DFT results

zirconium(IV) silicate in Cmmm
functional: rigid-ion Morse (force field)
volume: 10.5 Å³ per atom
measured: ZrSiO4 (I41/amd): volume = 10.86 Å³/atom (diffraction)

Mg<sub>4</sub>Ti<sub>2</sub>SiGeO<sub>12</sub> in R3
functional: rigid-ion Morse (force field)
elastic constant C44: 58.57 GPa
highest zone-centre vibration of the computed cell: 847.7 cm⁻¹

zinc-blende AlAs in F-43m, neutral Al-on-As antisite, 32-atom cell
functional: revPBE+D3(BJ)
net spin moment of the cell: 1.998 μB
largest spin moment on one atom: 0.183 μB

CdGeCl<sub>6</sub> in R3, sheet, number of layers: 1
functional: PBE+D3(BJ)
ionization potential: 7.71 eV

LiRh2As in Fm-3m, (110) surface, 8.3 Å film
functional: r2SCAN
density of states within about 0.2 eV of the Fermi level: 0.513 states/eV per atom

B1 zirconium(IV) carbide
functional: LDA
remark: doubtful: it includes the strain energy of another functional's geometry
energy of formation: -0.98 eV per atom
measured: formation enthalpy = -184.6 kJ/mol (cubic, NaCl-type)

rhombohedral ordered Zn₀.₅Cd₀.₅TiO₃ in R3, neutral V_O defect (3-fold site), relative to the pure elements, supercell of 40 atoms
functional: r²SCAN+D3(BJ)-ATM
remark: doubtful: it includes the strain energy of another functional's geometry
defect formation energy: 5.24 eV

Mg2Br3Cl in Cm
functional: PBE+D3(BJ)
density: 3.534 g/cm³
mean distance to the nearest neighbour: 2.594 Å
lattice constant a: 13.99 Å
lattice constant b: 3.768 Å
lattice constant c: 6.516 Å
β of the conventional cell: 117.7 °

ordered AlP<sub>0.6</sub>As<sub>0.4</sub>(100) surface in Imm2, 3.9 Å thick layer
functional: PBEsol
ionization potential: 5.90 eV

ordered In<sub>0.8</sub>Ga<sub>0.2</sub>P(100) surface in Imm2, 8.2 Å thick layer
functional: optB88-vdW
remark: doubtful: it includes the strain energy of another functional's geometry
surface energy: 0.78 J/m²

InAlPAs in P3m1
functional: PET-OMat-S (machine-learned potential)
energy of formation: -0.37 eV per atom

PtNi<sub>2</sub>CuAl<sub>6</sub> in P3m1, Si on the Al site (Si<sub>Al</sub>) (next to 6 Ni), 1 of 18 replaced
functional: r2SCAN
density of states within about 0.4 eV of the Fermi level: 0.197 states/eV per atom

osmium diselenide in Pnnm
functional: HSE06
calculated smallest direct gap: 1.181 eV

BiSbTe<sub>3</sub> in R3m, sheet, 2-layer-thick film
functional: PET-OMat-S+D3(BJ) (machine-learned potential)
cleavage energy: 0.40 J/m²

2H-aluminum monophosphide
functional: HSE06@PBE
calculated widest gap near the Fermi level: 2.671 eV
calculated gap between filled and empty levels: 2.671 eV
measured: AlP (F-43m): band gap = 2.49 eV

NiIn<sub>2</sub>(101) surface in I4/mcm, 6.3 Å thick layer
functional: PBE
mean distance to the nearest neighbour: 2.622 Å
distance between the film's outermost nuclei: 4.951 Å
shortest distance between two atoms: 2.589 Å